Calculated properties

[HSE12s] rock-salt HgO: calculated band gap E_g = 0.00 eV [measured: HgO (Pnma): band gap = 1.9 eV (powder)]
[DFT-PBEsol] IrTa (space group Pm-3m): R(589 nm) = 53.74 %, refractive index at a wavelength of 589 nm = 1.268, extinction coefficient k at 589 nm = 2.413, refractive index at a wavelength of 193 nm = 1.615, extinction coefficient k at 193 nm = 3.055
[DFT-PBEsol] Co2Mn3Ni4Pt3 (space group P2/m), shear strain of +3.38% between the [100] and [010] directions: near-Fermi-level density of states (DOS, window half-width ≈ 0.4 eV) = 1.260 states/eV per atom, DOS spin polarization near E_F = 7.19 %, largest local magnetic moment (spin contribution) = 3.224 μB, E_strained − E_unstrained = 4.808 meV atom⁻¹, σ_shear = 3.795 GPa
[SevenNet-0 (machine-learned potential)] Au3BaNi2 (space group P6/mmm): c44 = 25.92 GPa, ν_VRH = 0.371, longitudinal acoustic velocity (polycrystalline average) = 3.612 km s⁻¹, S-wave velocity of the polycrystalline material = 1.634 km s⁻¹, Debye temperature derived from elastic moduli = 203.8 K